formula & symmetry & system & theory & remark & calculated band gap [eV] & experiment \\
\hline
HgCdSeTe & R3m & (11-20) face, 4.5 Å thick layer & HSE06+D3(BJ) & - & 2.3 & - \\
SnGeTe2 & - & 2D sheet & HSE & - & 1.3 & - \\
InB2N3 & R-3c & - & PBE+D2 & - & 2.1 & - \\
Sn5CdO6 & Pm & - & PBE+D3(BJ) & - & 0.0 & - \\
CaCuP & P63/mmc & - & DFT-LDA & - & 0.0 & CaCuP (hexagonal, planar Cu-P sheets, P63/mmc): band gap 0.9 eV (film, optical transmission and reflection) \\
CoNi2Al3 & P-3m1 & (10-10) surface, 3.5 Å film & r²SCAN & - & 0.0 & - \\
CdMgSSe & P3m1 & (11-20) face, 8.3 Å thick layer & GGA-PBEsol & - & 2.2 & - \\
TiRuNiAl & P4mm & (110) surface, 10.7 Å film & GGA-PBEsol & - & 0.0 & - \\
ZrSnS4 & I-4m2 & - & r²SCAN & - & 1.2 & - \\
zinc-blende cadmium(II) telluride & - & - & HSE & - & 1.6 & band gap 1.56 eV (0 K) \\
Na2K2OCl2 & I4/mmm & - & GGA-PBEsol & doubtful: it relaxed to a cell whose proportions differ from the given one's by over 8% & 1.2 & - \\
GaIn2AlO6 & R3 & - & HSE06@PBE & - & 3.5 & - \\
MoSeTe & Cm & - & HSE06@PBE & - & 1.0 & - \\
Ge2STe & P21/m & - & HSE & - & 0.6 & - \\
ilmenite-type lithium metaniobate & - & - & HSE06@PBE & - & 5.9 & LiNbO3 (R3c): band gap 4.0 eV (approximate value) \\
CdPO3 & - & 2D sheet & PBE+SOC & - & 1.7 & - \\